DFT results

| formula | space group | system | theory | remark | calculated band gap [eV] | measured |
|---|---|---|---|---|---|---|
| ZrTiGe4 | Amm2 | - | PBEsol+DMFT | - | 0.00 | - |
| Sb2As5P5 | Pm | periodic 1/1 multilayer | hybrid DFT (HSE06) | - | 0.00 | - |
| Sr6SnSiO2 | P4/mmm | periodic 1/1 multilayer | PBEsol0 | doubtful: differences from other cells or methods may come from unequal k-meshes, smearings or other settings | 0.74 | - |
| EuFCl | P4/nmm | - | hybrid DFT (HSE06) | - | 2.62 | - |
| CsAuSe2 | P4/mbm | - | r²SCAN+D4 | - | 1.15 | - |
| TaRuGe | Pnma | - | HISS | - | 0.00 | - |
| Hf4AgHgN2 | P-3m1 | periodic 2/2 multilayer | LDA+SOC | - | 0.00 | - |
| Ba2Au2GaSn | Pmc21 | periodic 1/1 multilayer | r²SCAN+SOC | - | 0.00 | - |
| La2VWN4 | P4/mmm | periodic 1/1 multilayer | optB88-vdW | - | 0.00 | - |
| TiSe2 | Fd-3m | - | PBEsol+DMFT | - | 0.00 | TiSe2 (1T, normal state (1x1x1), P-3m1): band gap 0.08 eV (300 K, ARPES) |
| CuNiZn2Ge | P2/c | periodic 2/2 multilayer | HSE12s | - | 0.00 | - |
| Ca2Pt2Cd | Immm | - | optB88-vdW | - | 0.00 | - |
| Co2NiCuAl4 | Pmm2 | - | DFT-LDA | - | 0.00 | - |
| NpGa2 | P6/mmm | - | hybrid DFT (HSE06) | - | 0.00 | - |
| W2CoIr | Pmma | periodic 2/2 multilayer | DFT (PBEsol) | - | 0.00 | - |
| ZrSnSe2S2 | P-4 | 2 + 2 superlattice | HSE06@PBE | - | 1.98 | - |
| boron monoselenide | - | 2D form, 180°-twisted bilayer with Se in the hollow position | HISS | - | 3.73 | - |
| Ge4SeSTe2 | Pm | periodic 2/2 multilayer | hybrid DFT (HSE06) | - | 0.26 | - |
| ordered Mg0.75Zn0.25S | P-43m | - | GW (G₀W₀@PBEsol) | - | 4.38 | - |
| GaTeSiAs | - | sheet, two layers, parallel, Te over Te | HSE06+D3 | - | 1.50 | - |
| CuHg2GaS4 | I-42m | - | r²SCAN+D4 | - | 0.26 | - |
| rhombohedral KNbO3 | R3m | - | DFT (r2SCAN) | doubtful: two programs disagree under PBEsol | 2.71 | - |
| SrCaAg2As2 | P-3m1 | - | hybrid DFT (HSE06) | - | 0.36 | - |
| Cr3Mo3Si2 | R-3 | periodic 2/2 multilayer | DFT (r2SCAN) | - | 0.00 | - |